Relaxed structures from a DFT study of Ca on Li's site in LiTaO3 (R3c)

They can include metastable forms and reference structures, such as a clean host or a free molecule. Learned potentials proposed many of the starting structures, and made any amorphous part.

A periodic cell (CaLi15O48Ta16, charge +1), relaxed in r2SCAN with forces of up to 0.19 eV/Å left:
80
Lattice="5.1374 -8.8982 0 -5.1374 -8.8982 0 -5.1374 -2.9661 -9.201" pbc="T T T"
Li -2.591 -16.31 -9.155
Li -5.122 -11.886 -9.152
Li -2.548 -7.397 -9.151
Ta -7.613 -10.349 -8.468
Ta -2.645 -10.313 -8.467
Ta -5.158 -6.033 -8.47
Ta -5.138 -14.831 -8.437
O -4.176 -19.519 -7.584
O -1.553 -11.65 -7.581
O -4.54 -4.414 -7.588
O -4.132 -16.163 -7.495
O -6.793 -15.03 -7.498
O -1.652 -15.047 -7.487
O -4.479 -13.289 -7.503
O -6.688 -11.703 -7.485
O -4.25 -10.563 -7.492
O -7.02 -8.828 -7.496
O -1.925 -8.835 -7.494
O -4.135 -7.297 -7.489
Li -5.123 -17.823 -6.907
Li -2.549 -13.321 -6.903
Li -2.601 -4.446 -6.908
Li -5.136 -8.898 -6.791
Ta -2.567 -16.315 -6.153
Ta -5.138 -11.869 -6.152
Ta 0.001 -11.87 -6.198
Ta -2.566 -7.42 -6.153
O -1.026 -13.175 -5.27
O -0.615 -10.316 -5.274
O -3.486 -3.2 -5.269
O -3.547 -17.663 -5.216
O -3.228 -14.779 -5.209
O -6.126 -13.206 -5.203
O -3.478 -12.038 -5.214
O -5.775 -10.338 -5.177
O -3.564 -8.734 -5.173
O -6.067 -7.619 -5.17
O -0.91 -7.604 -5.205
O -3.24 -5.888 -5.22
Li -0.028 -14.807 -4.585
Li -2.527 -10.367 -4.587
Li 0.003 -5.932 -4.574
Li -2.57 -1.521 -4.593
Ta -2.586 -13.348 -3.906
Ta -5.138 -8.899 -3.851
Ta 0.006 -8.885 -3.908
Ta -2.56 -4.461 -3.906
O -1.539 -14.635 -2.965
O -1.63 -9.139 -2.967
O -1.957 -2.91 -2.972
O -4.218 -13.534 -2.922
O 0.914 -13.524 -2.938
O -1.893 -11.817 -2.944
O 0.985 -10.241 -2.935
O 0.665 -7.37 -2.926
O -1.579 -5.782 -2.919
O -1.61 -17.998 -2.819
O -4.154 -10.189 -2.817
O -4.505 -7.396 -2.825
Li -2.533 -16.279 -2.257
Li 0.001 -11.862 -2.26
Li -2.557 -7.458 -2.261
Li -0.042 -2.954 -2.255
Ta 0.017 -14.73 -1.607
Ta -2.487 -10.449 -1.608
Ta 2.475 -10.425 -1.608
Ta 0.001 -5.937 -1.611
O -1.13 -15.962 -0.66
O -2.977 -8.83 -0.664
O -1.021 -1.897 -0.656
O -0.661 -13.247 -0.615
O -3.565 -11.672 -0.591
O 1.533 -11.747 -0.612
O -0.867 -10.593 -0.609
O 1.96 -8.866 -0.597
O -0.95 -7.251 -0.601
O -3.518 -6.15 -0.592
O 1.619 -6.1 -0.602
O -0.657 -4.444 -0.606
Ca -5.134 -8.901 -0.251

A periodic cell (CaLi37O114Ta38, charge +1), relaxed in r2SCAN:
190
Lattice="7.706 10.3812 4.6005 12.8434 -1.483 -4.6005 -5.1374 11.8642 -4.6005" pbc="T T T"
O 8.304 8.931 -7.579
O 6.152 10.589 -7.578
O 8.663 11.624 -7.579
Li 5.143 8.914 -6.892
Li 10.255 8.893 -6.894
Li 7.717 13.332 -6.894
Ta 10.292 5.93 -6.168
Ta 2.561 10.366 -6.169
Ta 7.707 10.38 -6.183
Ta 10.267 14.843 -6.168
O 12.192 3.081 -5.24
O 9.28 4.611 -5.212
O 6.786 5.729 -5.223
O 11.93 5.749 -5.212
O 4.492 7.458 -5.215
O 9.622 7.467 -5.235
O 1.584 9.04 -5.211
O 6.699 9.063 -5.247
O 11.847 9.059 -5.213
O -0.858 10.149 -5.239
O 4.225 10.18 -5.235
O 9.353 10.167 -5.249
O 1.925 11.905 -5.214
O 7.07 11.914 -5.249
O 12.196 11.91 -5.223
O 4.139 13.504 -5.221
O 9.274 13.497 -5.233
O 6.782 14.627 -5.215
O 11.917 14.628 -5.214
O 9.607 16.355 -5.213
O 11.788 17.915 -5.237
Li 10.276 2.984 -4.563
Li 2.574 7.403 -4.559
Li 7.702 7.42 -4.566
Li 12.851 7.423 -4.559
Li 0.018 11.853 -4.562
Li 5.146 11.863 -4.566
Li 10.272 11.855 -4.566
Li 7.695 16.313 -4.559
Li 12.828 16.302 -4.563
Ta 10.201 0.059 -3.873
Ta 7.715 4.455 -3.882
Ta 12.847 4.46 -3.866
Ta 0.008 8.888 -3.866
Ta 5.133 8.902 -3.88
Ta 10.271 8.891 -3.881
Ta 2.57 13.334 -3.882
Ta 7.712 13.346 -3.88
Ta -2.48 13.38 -3.873
Ta 12.831 13.351 -3.882
Ta 15.396 17.702 -3.873
Ta 10.262 17.792 -3.866
O 8.588 -0.186 -2.913
O 5.782 1.537 -2.93
O 10.917 1.548 -2.91
O 3.566 3.12 -2.913
O 8.708 3.132 -2.917
O 13.849 3.122 -2.926
O 6.058 4.258 -2.929
O 11.2 4.251 -2.911
O 3.216 5.98 -2.927
O 8.352 5.986 -2.92
O 13.494 5.992 -2.924
O 1.01 7.564 -2.922
O 6.147 7.588 -2.924
O 11.273 7.577 -2.923
O -1.652 8.691 -2.927
O 3.493 8.694 -2.925
O 8.624 8.696 -2.922
O 13.763 8.694 -2.927
O 0.65 10.421 -2.912
O 5.787 10.429 -2.922
O 10.904 10.428 -2.926
O 16.065 10.427 -2.915
O -1.549 12.018 -2.908
O 3.576 12.019 -2.918
O 8.706 12.019 -2.92
O 13.833 12.016 -2.928
O 0.927 13.138 -2.918
O 6.066 13.128 -2.925
O 11.189 13.139 -2.919
O 16.328 13.138 -2.93
O -1.887 14.901 -2.914
O 3.227 14.87 -2.93
O 8.351 14.874 -2.925
O 13.482 14.874 -2.919
O 16.416 16.429 -2.912
O 1.008 16.47 -2.928
O 6.139 16.471 -2.925
O 11.268 16.472 -2.91
O 3.487 17.598 -2.914
O 8.613 17.589 -2.923
O 13.751 17.579 -2.909
O 10.921 19.331 -2.928
Li 7.692 1.496 -2.251
Li 5.139 5.946 -2.273
Li 10.274 5.937 -2.267
Li 15.381 5.914 -2.266
Li 0 5.965 -2.267
Li 2.574 10.377 -2.267
Li 7.705 10.379 -2.262
Li 12.828 10.374 -2.273
Li 0.019 14.833 -2.251
Li 5.15 14.819 -2.273
Li 10.268 14.825 -2.267
Li 15.406 14.81 -2.252
Li 7.734 19.26 -2.266
Ta 5.164 2.986 -1.595
Ta 10.278 2.965 -1.573
Ta 0.013 3.069 -1.619
Ta 2.571 7.417 -1.575
Ta 7.706 7.414 -1.575
Ta 12.84 7.414 -1.574
Ta 17.885 7.372 -1.618
Ta -0.001 11.86 -1.573
Ta 5.139 11.862 -1.575
Ta 10.274 11.862 -1.575
Ta 15.381 11.875 -1.595
Ta 2.575 16.278 -1.595
Ta 7.708 16.309 -1.575
Ta 12.842 16.314 -1.573
Ta 5.222 20.699 -1.618
O 2.151 0.066 -0.666
O 19.42 10.728 -0.665
O 1.55 20.351 -0.666
O 4.188 1.677 -0.595
O 1.613 2.739 -0.602
O 6.802 2.762 -0.63
O 4.486 4.505 -0.636
O 9.619 4.503 -0.62
O 1.571 6.098 -0.614
O 6.703 6.09 -0.628
O 11.834 6.088 -0.628
O 4.22 7.204 -0.635
O 9.353 7.218 -0.613
O 14.484 7.209 -0.616
O 7.065 8.945 -0.6
O 17.373 8.925 -0.602
O 1.926 8.954 -0.631
O 12.203 8.95 -0.635
O 4.145 10.537 -0.612
O 9.273 10.543 -0.598
O 14.408 10.53 -0.634
O 1.66 11.665 -0.62
O 6.784 11.656 -0.6
O 11.925 11.657 -0.629
O 17.005 11.686 -0.596
O 4.493 13.397 -0.63
O 9.624 13.389 -0.613
O 14.758 13.408 -0.63
O 1.561 14.974 -0.628
O 6.699 14.99 -0.633
O 11.843 14.976 -0.618
O 4.228 16.11 -0.635
O 9.361 16.102 -0.63
O 1.929 17.782 -0.597
O 7.066 17.838 -0.617
O 4.136 19.481 -0.6
Li 7.699 4.449 0.033
Li 2.563 4.455 0.036
Li 5.135 8.883 0.015
Li 10.289 8.9 0.016
Li 15.41 8.888 0.036
Li 12.847 13.339 0.033
Li 2.574 13.351 0.033
Li 7.697 13.356 0.016
Li 5.147 17.797 0.036
Ta 5.127 5.916 0.71
Ta 10.26 5.904 0.708
Ta 2.552 10.405 0.708
Ta 7.705 10.38 0.724
Ta 12.861 10.379 0.71
Ta 5.129 14.846 0.709
Ta 10.304 14.831 0.708
O 5.755 7.467 1.639
O 11.205 10.149 1.64
O 6.157 13.528 1.641
O 3.484 5.727 1.681
O 10.947 7.449 1.66
O 3.545 9.04 1.662
O 13.848 9.052 1.682
O 8.625 14.655 1.66
O 5.786 16.366 1.68
O 8.694 9.089 1.759
O 6.092 10.172 1.757
O 8.332 11.885 1.755
Li 7.662 7.415 2.336
Li 10.294 11.825 2.334
Li 5.16 11.899 2.336
Ca 7.707 10.38 4.357

A periodic cell (CaLi15O48Ta16, charge +1), relaxed in HSE06 with forces of up to 0.13 eV/Å left:
80
Lattice="5.1374 -8.8982 0 -5.1374 -8.8982 0 -5.1374 -2.9661 -9.201" pbc="T T T"
Li -7.684 -16.297 -9.164
Li -2.589 -16.31 -9.167
Li -5.124 -11.888 -9.165
Ta -7.619 -10.352 -8.467
Ta -2.641 -10.32 -8.467
Ta -5.156 -6.027 -8.468
Ta -5.138 -14.832 -8.437
O -4.17 -19.533 -7.584
O -1.545 -11.638 -7.579
O -4.556 -4.411 -7.587
O -4.129 -16.148 -7.492
O -1.64 -15.058 -7.487
O -6.783 -15.04 -7.497
O -4.495 -13.291 -7.501
O -6.686 -11.686 -7.483
O -4.236 -10.573 -7.492
O -7.036 -8.834 -7.496
O -1.943 -8.838 -7.493
O -4.135 -7.279 -7.487
Li -5.125 -17.827 -6.918
Li -2.548 -13.324 -6.915
Li -2.602 -4.446 -6.919
Li -5.136 -8.9 -6.805
Ta -2.566 -16.317 -6.154
Ta -5.137 -11.868 -6.153
Ta 0.001 -11.869 -6.197
Ta -2.567 -7.42 -6.154
O -1.027 -13.159 -5.264
O -0.6 -10.321 -5.27
O -3.498 -3.21 -5.265
O -3.551 -17.646 -5.211
O -3.21 -14.783 -5.207
O -6.129 -13.188 -5.2
O -3.489 -12.051 -5.211
O -5.76 -10.341 -5.177
O -3.567 -8.718 -5.172
O -6.076 -7.629 -5.17
O -0.922 -7.616 -5.202
O -3.222 -5.89 -5.216
Li -0.028 -14.807 -4.596
Li -2.526 -10.369 -4.599
Li 0.004 -5.933 -4.586
Li -2.57 -1.524 -4.604
Ta -2.586 -13.35 -3.904
Ta 0.004 -8.886 -3.906
Ta -2.56 -4.462 -3.904
Ta -5.138 -8.9 -3.849
O -1.538 -14.62 -2.959
O -1.619 -9.148 -2.963
O -1.974 -2.914 -2.967
O -4.206 -13.544 -2.917
O 0.925 -13.537 -2.933
O -1.911 -11.818 -2.938
O 0.99 -10.225 -2.928
O 0.648 -7.374 -2.922
O -1.576 -5.766 -2.913
O -1.597 -18.01 -2.818
O -4.151 -10.171 -2.812
O -4.523 -7.4 -2.823
Li -2.531 -16.285 -2.265
Li 0 -11.864 -2.269
Li -2.562 -7.462 -2.268
Li -0.043 -2.951 -2.264
Ta 0.016 -14.734 -1.603
Ta -2.49 -10.445 -1.603
Ta 2.479 -10.424 -1.605
Ta 0.002 -5.937 -1.608
O -1.12 -15.969 -0.654
O -2.989 -8.831 -0.659
O -1.018 -1.886 -0.653
O -0.644 -13.252 -0.613
O -3.566 -11.652 -0.587
O 1.533 -11.729 -0.608
O -0.881 -10.603 -0.607
O 1.977 -8.872 -0.594
O -0.958 -7.232 -0.597
O -3.531 -6.16 -0.589
O 1.61 -6.115 -0.599
O -0.636 -4.442 -0.604
Ca -5.134 -8.9 -0.258

A periodic cell (CaLi15O48Ta16, net moment 1 μB), relaxed in HSE06 with forces of up to 0.15 eV/Å left:
80
Lattice="5.1374 -8.8982 0 -5.1374 -8.8982 0 -5.1374 -2.9661 -9.201" pbc="T T T"
Li -7.69 -16.28 -9.185
Li -2.581 -16.323 -9.151
Li -5.123 -11.881 -9.176
Ta -7.601 -10.375 -8.505
Ta -2.641 -10.314 -8.471
Ta -5.134 -6.043 -8.502
Ta -5.144 -14.823 -8.44
O -4.182 -19.522 -7.566
O -1.556 -11.635 -7.579
O -4.138 -16.138 -7.497
O -1.642 -15.055 -7.489
O -6.787 -15.037 -7.5
O -4.49 -13.288 -7.502
O -6.684 -11.701 -7.479
O -4.235 -10.569 -7.492
O -7.083 -8.844 -7.465
O -1.934 -8.838 -7.492
O -4.127 -7.294 -7.486
O -4.585 -4.425 -7.545
Li -5.096 -17.831 -6.925
Li -2.524 -13.335 -6.902
Li -2.612 -4.447 -6.923
Li -5.16 -8.907 -6.832
Ta -2.541 -16.304 -6.188
Ta -5.14 -11.872 -6.157
Ta 0.031 -11.855 -6.229
Ta -2.568 -7.426 -6.155
O -0.619 -10.327 -5.25
O -3.485 -3.204 -5.255
O -3.55 -17.616 -5.182
O -3.224 -14.779 -5.207
O -6.125 -13.192 -5.195
O -1.025 -13.138 -5.241
O -3.494 -12.043 -5.213
O -5.76 -10.338 -5.184
O -3.555 -8.723 -5.165
O -6.056 -7.625 -5.177
O -0.924 -7.61 -5.206
O -3.218 -5.889 -5.218
Li -5.115 -14.838 -4.582
Li -0.035 -14.787 -4.629
Li -2.516 -10.382 -4.582
Li -2.57 -1.512 -4.62
Ta -2.568 -13.374 -3.941
Ta -5.141 -8.892 -3.854
Ta 0.016 -8.902 -3.938
Ta -2.558 -4.462 -3.902
O -1.532 -14.639 -2.956
O -1.63 -9.14 -2.954
O -1.965 -2.916 -2.961
O -4.213 -13.544 -2.921
O 0.923 -13.536 -2.933
O -1.951 -11.837 -2.904
O 0.993 -10.241 -2.933
O 0.613 -7.394 -2.89
O -1.589 -5.768 -2.91
O -1.606 -18.008 -2.832
O -4.157 -10.17 -2.822
O -4.514 -7.4 -2.827
Li -2.544 -16.29 -2.274
Li -0.022 -11.866 -2.28
Li -2.559 -7.47 -2.279
Li -0.023 -2.957 -2.263
Ta 0.012 -14.741 -1.604
Ta -2.47 -10.425 -1.633
Ta 2.475 -10.426 -1.605
Ta 0.03 -5.921 -1.645
O -1.116 -15.978 -0.653
O -2.998 -8.813 -0.65
O -1.027 -1.881 -0.657
O -0.644 -13.256 -0.613
O 1.533 -11.73 -0.608
O -3.577 -11.628 -0.568
O -0.872 -10.6 -0.608
O 1.973 -8.868 -0.6
O -3.533 -6.155 -0.592
O 1.632 -6.109 -0.605
O -0.644 -4.44 -0.6
O -0.938 -7.194 -0.544
Ca -5.124 -8.91 -0.222

A periodic cell (CaLi15O48Ta16, charge +1), relaxed in DD-RSH-CAM with forces of up to 0.21 eV/Å left:
80
Lattice="5.1374 -8.8982 0 -5.1374 -8.8982 0 -5.1374 -2.9661 -9.201" pbc="T T T"
Li -7.684 -16.299 -9.173
Li -2.589 -16.309 -9.177
Li -5.126 -11.888 -9.174
Ta -7.621 -10.351 -8.469
Ta -2.64 -10.322 -8.469
Ta -5.154 -6.025 -8.47
Ta -5.138 -14.832 -8.439
O -4.162 -19.548 -7.582
O -1.535 -11.623 -7.578
O -4.573 -4.411 -7.585
O -4.122 -16.131 -7.49
O -6.772 -15.055 -7.495
O -1.628 -15.072 -7.485
O -4.514 -13.295 -7.498
O -6.679 -11.668 -7.481
O -4.224 -10.588 -7.49
O -7.055 -8.838 -7.493
O -1.962 -8.842 -7.49
O -4.128 -7.261 -7.485
Li -5.126 -17.826 -6.926
Li -2.548 -13.325 -6.923
Li -2.601 -4.446 -6.927
Li -5.136 -8.9 -6.816
Ta -2.566 -16.316 -6.155
Ta -5.137 -11.867 -6.153
Ta 0.002 -11.869 -6.195
Ta -2.567 -7.42 -6.155
O -1.034 -13.142 -5.261
O -0.582 -10.323 -5.266
O -3.509 -3.224 -5.261
O -3.559 -17.628 -5.208
O -3.192 -14.786 -5.202
O -6.136 -13.17 -5.196
O -3.5 -12.066 -5.208
O -5.743 -10.342 -5.175
O -3.574 -8.703 -5.17
O -6.086 -7.643 -5.168
O -0.934 -7.63 -5.198
O -3.203 -5.893 -5.213
Li -0.028 -14.806 -4.604
Li -2.526 -10.369 -4.607
Li 0.004 -5.933 -4.595
Li -2.571 -1.524 -4.612
Ta -2.586 -13.349 -3.904
Ta 0.005 -8.887 -3.906
Ta -2.561 -4.462 -3.903
Ta -5.138 -8.9 -3.849
O -1.531 -14.604 -2.956
O -1.608 -9.161 -2.96
O -1.99 -2.916 -2.963
O -4.193 -13.56 -2.914
O 0.936 -13.552 -2.927
O -1.93 -11.821 -2.931
O 0.997 -10.207 -2.922
O 0.628 -7.377 -2.917
O -1.569 -5.748 -2.909
O -1.586 -18.024 -2.816
O -4.144 -10.154 -2.811
O -4.541 -7.403 -2.82
Li -2.529 -16.287 -2.272
Li 0 -11.864 -2.277
Li -2.565 -7.463 -2.276
Li -0.042 -2.949 -2.272
Ta 0.014 -14.737 -1.604
Ta -2.492 -10.442 -1.605
Ta 2.483 -10.423 -1.606
Ta 0.002 -5.936 -1.609
O -1.121 -15.966 -0.652
O -2.986 -8.833 -0.656
O -1.021 -1.888 -0.65
O -0.626 -13.258 -0.61
O 1.528 -11.71 -0.606
O -3.572 -11.634 -0.585
O -0.894 -10.617 -0.605
O 1.995 -8.877 -0.591
O -0.969 -7.215 -0.596
O -3.544 -6.174 -0.587
O 1.601 -6.133 -0.598
O -0.617 -4.441 -0.602
Ca -5.134 -8.9 -0.259

A periodic cell (CaLi15O48Ta16, net moment 1 μB), relaxed in DD-RSH-CAM with forces of up to 0.14 eV/Å left:
80
Lattice="5.1374 -8.8982 0 -5.1374 -8.8982 0 -5.1374 -2.9661 -9.201" pbc="T T T"
Li -7.684 -16.29 -9.187
Li -2.588 -16.333 -9.156
Li -5.138 -11.887 -9.182
Ta -7.614 -10.394 -8.515
Ta -2.643 -10.321 -8.472
Ta -5.145 -6.025 -8.485
Ta -5.141 -14.824 -8.441
O -1.56 -11.628 -7.572
O -4.575 -4.42 -7.568
O -4.2 -19.535 -7.511
O -4.138 -16.116 -7.488
O -6.778 -15.052 -7.499
O -1.626 -15.053 -7.489
O -4.511 -13.289 -7.505
O -6.69 -11.699 -7.477
O -4.231 -10.579 -7.495
O -7.107 -8.811 -7.459
O -1.958 -8.844 -7.489
O -4.132 -7.268 -7.484
Li -5.106 -17.831 -6.919
Li -2.539 -13.33 -6.904
Li -2.606 -4.446 -6.922
Li -5.179 -8.902 -6.845
Ta -2.538 -16.334 -6.187
Ta -5.147 -11.867 -6.163
Ta 0.026 -11.83 -6.223
Ta -2.567 -7.424 -6.157
O -1.039 -13.133 -5.254
O -3.559 -17.611 -5.185
O -3.202 -14.776 -5.211
O -6.133 -13.172 -5.191
O -3.51 -12.057 -5.215
O -5.751 -10.339 -5.184
O -0.607 -10.322 -5.232
O -3.566 -8.706 -5.17
O -6.068 -7.633 -5.162
O -0.936 -7.623 -5.2
O -3.202 -5.895 -5.212
O -3.505 -3.226 -5.247
Li -5.115 -14.83 -4.589
Li -0.035 -14.786 -4.621
Li -2.525 -10.38 -4.595
Li -2.576 -1.519 -4.623
Ta -2.572 -13.37 -3.942
Ta -5.139 -8.895 -3.856
Ta 0.012 -8.893 -3.918
Ta -2.559 -4.462 -3.901
O -1.523 -14.617 -2.957
O -1.611 -9.159 -2.961
O -1.985 -2.917 -2.957
O -4.189 -13.556 -2.92
O 0.938 -13.554 -2.923
O -1.939 -11.83 -2.938
O 1.003 -10.211 -2.919
O 0.618 -7.381 -2.907
O -1.573 -5.749 -2.908
O -1.59 -18.022 -2.827
O -4.145 -10.169 -2.836
O -4.531 -7.41 -2.819
Li -2.533 -16.284 -2.28
Li -0.011 -11.864 -2.284
Li -2.55 -7.468 -2.289
Li -0.028 -2.958 -2.274
Ta 0.01 -14.747 -1.606
Ta -2.491 -10.439 -1.629
Ta 2.489 -10.421 -1.601
Ta 0.018 -5.931 -1.622
O -2.97 -8.836 -0.691
O -1.012 -1.865 -0.654
O -1.112 -15.98 -0.648
O -0.621 -13.265 -0.61
O 1.539 -11.71 -0.602
O -3.579 -11.636 -0.576
O -0.892 -10.625 -0.614
O 1.986 -8.872 -0.597
O -0.922 -7.185 -0.567
O -3.543 -6.18 -0.594
O 1.628 -6.122 -0.604
O -0.626 -4.431 -0.602
Ca -5.102 -8.89 -0.203
